crystal  symmetry  system  experimental value  method  mean atomic volume [A^3/atom]
Ag2MgSnS4  Ama2  -  -  r²SCAN  23.9
Cu2CdGeSeS3  Cm  Cm order with 67% unlike pairs  -  HSE06  20.9
Au3InBi  P3m1  +1% biaxial strain in the (0001) plane  -  PET-OMat-S (machine-learned potential)  24.0
Ba2ZnSeO6  Fm-3m  +1.2% uniaxial strain along [001]  -  HSE06  12.7
niobium monoarsenide  I41md  -  volume = 17.39 Å³/atom (diffraction)  HSEsol  16.9
Li2RaGeSe4  I-42m  -2.4% uniaxial strain along [100]  -  PET-MAD-S 1.6 (machine-learned potential)  27.2
Cr2GaC MAX phase  P63/mmc  -  -  MS1  10.9
SnWMoS6  P3m1  -  -  rev-vdW-DF2  19.3
IrNiP  P4/nmm  -  -  MACE-MPA-0 (machine-learned potential)  12.1
Fe6C3N2  R-3m  at 6 GPa  -  CHGNet 0.3.0 (machine-learned potential)  9.0
LaMg5Ga2  Immm  -  -  r²SCAN  22.9
Ba4Ag8SnBiAs6  I-42m  -  -  r²SCAN  24.5